ordered Hf0.75Zr0.25O2 (#25), neutral oxygen vacancy defect (site 6 of 6), supercell size: 24 atoms, reference: pure elements by DFT (PBE) → defect formation energy 5.83 eV
CaAgP (#189) by PBE0 (remark: doubtful: the step to a band edge, which was taken from another method's bands, may not hold here) → computed band gap 0.00 eV
TiFeSb (#216), (110) face, thickness t = 6.2 Å by DFT (PBEsol) → nearest-neighbor distance averaged over all atoms 2.437 Å, film thickness measured between the outermost atomic centers 4.287 Å, minimum interatomic distance 2.345 Å
TiSi2-type RuAl2 by DFT (PBE) → a 4.738 Å, cell length b 8.053 Å, c-axis length 8.835 Å; vs experiment: a = 8.011, b = 4.716, c = 8.788 Å (orthorhombic TiSi2 type, ceramic, powder XRD, on the paper's own axes)
InCuGa2O4 (#187), phosphorus substituting for oxygen (next to 1 Cu and 3 Ga), sublattice concentration 1/16 by DFT (PBEsol) (remark: doubtful) → total magnetic moment per cell 0.375 μB, highest spin moment of any atom 0.059 μB
Sb2WO6 (#2), chlorine substituting for oxygen (site 12 of 12), sublattice concentration 1/24 by DFT (PBEsol) → a 7.433 Å, cell length b 7.753 Å, c-axis length 10.33 Å, d_avg (doped site to nearest atom) 2.387 Å, ΔV/V (per-atom volumes) 4.008 %
WMoS2Se2 (P-6m2), Te substituting for Se, 1 in 8 by SevenNet-l3i5+D3(BJ) (machine-learned potential) → energy of substitution 0.91 eV
Mo (Im-3m), (110) surface, 17.9 Å film by PBE+rVV10L (remark: doubtful: it includes the strain energy of another functional's geometry) → surface formation energy 3.27 J/m²; vs experiment: Mo (Im-3m): mean surface energy 1.96 J/m² (solid at melting point)